DFT results

monoclinic Cs4AuHCl2 (P2/m, #10), uniaxial strain ε = +1.5% along [010] by r2SCAN (remark: without LO-TO splitting) → ω_max(Γ) 413 1/cm
cubic Mn2CoAl (F-43m, #216), uniaxial strain ε = -1% along [001] by PBEsol (remark: doubtful; without LO-TO splitting) → ω_max(Γ) 384 1/cm
orthorhombic Sc4AsP2Te (Cmmm, #65) by MACE-MPA-0 (machine-learned potential) (remark: without LO-TO splitting) → ω_max(Γ) 273 1/cm
orthorhombic BaCu2HfS4 (I222, #23) by r2SCAN (remark: without LO-TO splitting) → ω_max(Γ) 364 1/cm
wurtzite CdO (P63mc), +3% biaxial strain in the (10-10) plane by PBEsol (remark: without LO-TO splitting) → ω_max(Γ) 439 1/cm; vs expt.: unstrained CdO (rocksalt, Fm-3m): highest zone-centre phonon = 262 cm⁻¹ (infrared measurements)
orthorhombic La2PdIrMg4 (Amm2, #38), constrained to the La2PdIrIn4 lattice by PET-OMAD-S (machine-learned potential) (remark: without LO-TO splitting) → ω_max(Γ) 279 1/cm
orthorhombic Hf2PtSi2 (Immm, #71) by r2SCAN (remark: without LO-TO splitting) → ω_max(Γ) 479 1/cm
monoclinic Li2ThSnSe4 (P2/m, #10) by r2SCAN (remark: without LO-TO splitting) → ω_max(Γ) 236 1/cm
Sn3HfO8 (Immm) by r2SCAN (remark: without LO-TO splitting) → ω_max(Γ) 780 1/cm
monoclinic Ta6O (C2/m, #12), -2.4% biaxial strain parallel to (001) by PBEsol (remark: without LO-TO splitting) → ω_max(Γ) 660 1/cm
hexagonal Fe3Ni (P6_3/mmc, #194) by HSE06 (remark: not the ground state; doubtful: the run may have ended in a false, metastable or unconverged electronic or spin state; without LO-TO splitting) → ω_max(Γ) 312 1/cm
monoclinic CaOCl (C2/m, #12) by PBEsol+D3 (remark: without LO-TO splitting) → ω_max(Γ) 884 1/cm
rhombohedral CuAlTe2 (copper aluminium ditelluride) (R-3m, #166) by PBEsol (remark: without LO-TO splitting) → ω_max(Γ) 265 1/cm
orthorhombic Na2Ag2TiSe4 (C222, #21) by r2SCAN (remark: without LO-TO splitting) → ω_max(Γ) 324 1/cm
monoclinic RbHI2 (C2/c, #15) by rVV10 (remark: without LO-TO splitting) → ω_max(Γ) 779 1/cm
W2TiCuAl8 (P312) by PBEsol (remark: without LO-TO splitting) → ω_max(Γ) 393 1/cm